Computed values

With r2SCAN+U, we obtain for BaFeGaO4 (P321) a volume of 16 Å³ per atom.
Calculations on RbInH (R-3m) with HSE06 yield a volume of 29 Å³ per atom.
With r2SCAN, we obtain for CeMg (P4/mmm) a volume of 30 Å³ per atom. In experiments on CeMg (Pm-3m), the volume is 29.61 Å³/atom (diffraction).
With r2SCAN, we obtain for ScHfMoReC4 (P3m1) a volume of 11 Å³ per atom.
With r2SCAN, we obtain for MgCdBe2Te4 (I-4) a volume of 28 Å³ per atom.
With r2SCAN, we obtain for Ta2NbWCo2 (Fmm2) a volume of 15 Å³ per atom.
With r2SCAN, we obtain for chalcopyrite AgGaSe2 (I-42d) a volume of 25 Å³ per atom. Measurements on AgGaSe2 (I-42d) find a volume of 24.42 Å³/atom (diffraction).
Calculations on CrAsO4 (Cmcm) with r2SCAN yield a volume of 11 Å³ per atom.
Calculations on MnTa3O6 (Immm) with r2SCAN+U yield a volume of 12 Å³ per atom.
Calculations on ScV2Sb (Fm-3m) with r2SCAN yield a volume of 18 Å³ per atom.
Calculations on Rb2LiAlF6 (P-3m1) with r2SCAN yield a volume of 15 Å³ per atom.
With r2SCAN, we obtain for Li5Au4O8F (C2/m) a volume of 11 Å³ per atom.